{"formula": "zirconium titanate", "sg": "Pmn21", "case": "(001)-plane biaxial strain: -1%", "xc": "DFT-PBEsol", "calculated E_gap [eV]": 3.37, "experiment": "unstrained ZrTiO4 (alloy, Pbcn): band gap 3.65 eV (diffuse reflectance at room temperature)"}
{"formula": "Mo2SSe3", "sg": "P3m1", "case": "-0.75% biaxial strain in the (0001) plane", "xc": "HSE06@PBE", "calculated E_gap [eV]": 1.12}
{"formula": "Bi2Na3", "sg": "C2/c", "case": "uniaxially strained by +1.2% along [100]", "xc": "DFT (LDA)", "calculated E_gap [eV]": 0.00}
{"formula": "CuAg3Cl2Br2", "sg": "R-3m", "case": "at p = 1 GPa", "xc": "DFT-PBE", "remark": "doubtful: the gap is so narrow that the bands may be crossed or inverted", "calculated E_gap [eV]": 0.06}